Compound, Symmetry, Case, measured, Method, Remark, Result
Fe2Pt3Co3, P4mm, -, -, MACE-MPA-0 (machine-learned potential), -, lowest optical phonon at the zone centre (negative if imaginary) 88.31 cm⁻¹
B20 RhSn, -, -, volume = 16.90 Å³/atom (diffraction), PET-MAD-S 1.6 (machine-learned potential), -, volume 17.1 Å³/atom
Al1 Nb1 O4, P4̄m2, -, -, DFT (r2SCAN), -, volume 9.8 Å³/atom
Ca1 Nb2 O6 Sr1, P4/mmm, -, -, DFT (PBE), doubtful: it includes the strain energy of another functional's geometry, formation energy -2.75 eV/atom
defect chalcopyrite CdIn2Se4, I-4, -, -, DFT (PBE), -, formation energy -0.58 eV/atom
Al1 In1 N7 Sc5, Cm, -2.4% (001) biaxial strain, -, DFT (r2SCAN), doubtful, energy relative to the unstrained cell 20.79 meV/atom
MoSe2, -, "sheet, +0.5% uniaxial strain along a shortest lattice vector", -, GFN1-xTB (tight binding), -, calculated smallest direct gap 1.282 eV
Al1 As3 Ga1 In1, P3m1, -, -, DFT (r2SCAN), -, formation energy -0.46 eV/atom